Computed values

compound & symmetry & case & method & remark & result & measured \\
\hline
Sn2HfGeSi2N8 & #6 & +0.8% biaxial strain in the (001) plane & LDA & - & atomic volume 13.5 Å³/atom & - \\
IrPdSi2 & #26 & - & LDA & - & average DOS within approximately ±0.2 eV of the Fermi level 0.205 states/eV per atom & - \\
4H-SiC & P63mc & -2.4% biaxial strain in the (0001) plane, other dimensions held & PBE & - & calculated smallest direct gap 3.250 eV & unstrained SiC (3C, F-43m): smallest direct gap 6.0 eV (298 K) \\
ordered Hg0.2Zn0.8Te & #82 & - & PET-OMat-S (machine-learned potential) & - & G_VRH 19.26 GPa; E_VRH 49.94 GPa; C11 62.00 GPa; C12 27.72 GPa; C13 32.95 GPa; C33 56.37 GPa & - \\
Sb2MnFeO6 & #146 & +3% uniaxial strain along [0001] & PBEsol & doubtful & magnetic moment per atom 0.10 Bohr magnetons per atom & - \\
ordered CuInS1.5Se0.5 & #5 & - & vdW-DF-C09 & - & atomic volume 22.0 Å³/atom & - \\
CsCl-type YCu & - & - & BLYP & - & atomic volume 21.3 Å³/atom & - \\
ordered Ga0.5Al0.5P0.5Sb0.5 & #25 & - & LDA & - & calculated energy gap 0.27 eV & - \\
TiPtS4 & P3m1 & - & PBE+D3(BJ) & without LO-TO splitting & ω_max(Γ) 360 cm⁻¹ & - \\
Ga3PAs2 & #9 & +1.5% biaxial strain in the (010) plane & PET-OMat-S+D3(BJ) (machine-learned potential) & - & atomic volume 22.5 Å³/atom & - \\
BaGeSi & R3m & - & PET-OMAD-S (machine-learned potential) & - & C44 33.78 GPa; νH 0.233; speed of sound (longitudinal, polycrystalline) 4.219 km/s; transverse sound velocity vt of the polycrystalline aggregate 2.490 km/s; elastic Debye temperature θD 272.1 K & - \\
LiInO2 & P63/mmc & - & r²SCAN & - & calculated energy gap 2.40 eV & LiInO2 (tetragonal, I41/amd): band gap 4.0 eV (powder, UV-vis diffuse reflectance) \\
FeCoTi4O8 & #216 & - & PET-OMat-S (machine-learned potential) & - & B0 143 GPa & - \\
WO3 & Pm-3m & - & PET-OMAD-S (machine-learned potential) & - & atomic volume 13.8 Å³/atom & WO3 (P21/c): volume 13.24 Å³/atom (diffraction) \\
tetradymite-type Bi2SeTe2 & R-3m & - & PET-OMat-S (machine-learned potential) & doubtful: it includes the strain energy of another functional's geometry & ΔE (vs. Cm phase) -113.5 meV per atom & - \\
FePb2TaO6 & #51 & - & PBEsol+U & not the ground state; doubtful: it includes the strain energy of another functional's geometry & energy relative to the C2/m ordering 23.61 meV per atom & - \\